First-principles data

- BaBi2Mg2 (P-3m1, #164): r2SCAN+D3(BJ) theoretical min. direct gap 1.110 eV
- EuO12Sr3Ti4 (P4/mmm, #123): PBE+U unit-cell parameter a 3.943 Å, cell length c 15.77 Å
- BaO6SrZr2 (P4/mmm, #123), -0.75% uniaxial strain parallel to [100]: r2SCAN theoretical min. direct gap 4.043 eV
- hexagonal-diamond Ge (P63/mmc), +3.6% biaxial strain in the (0001) plane: rev-vdW-DF2 strain energy per atom 27.15 meV atom⁻¹, average of the two in-plane principal stresses (tension taken as positive) 4.661 GPa
- RhRu (C2, #5), under an applied pressure of 16 GPa: AM05 volume per atom 13 Å³/atom
- anatase (O2Ti), +3% biaxial strain parallel to (100), zero out-of-plane strain: r2SCAN electron band mass 0.68 mₑ; vs observed: unstrained O2Ti (anatase, I41/amd): electron mass 1 m_e (smallest effective mass, slightly oxygen-deficient)
- AlN4Sc3 (P-43m, #215): PBEsol (remark: without LO-TO splitting) ω_max(Γ) 628 cm^-1
- CuScO2 (R3m): SevenNet-l3i5 (machine-learned potential) volume per atom 13 Å³/atom; vs observed: CuScO2 (P63/mmc): volume 12.79 Å³/atom (300 K, diffraction)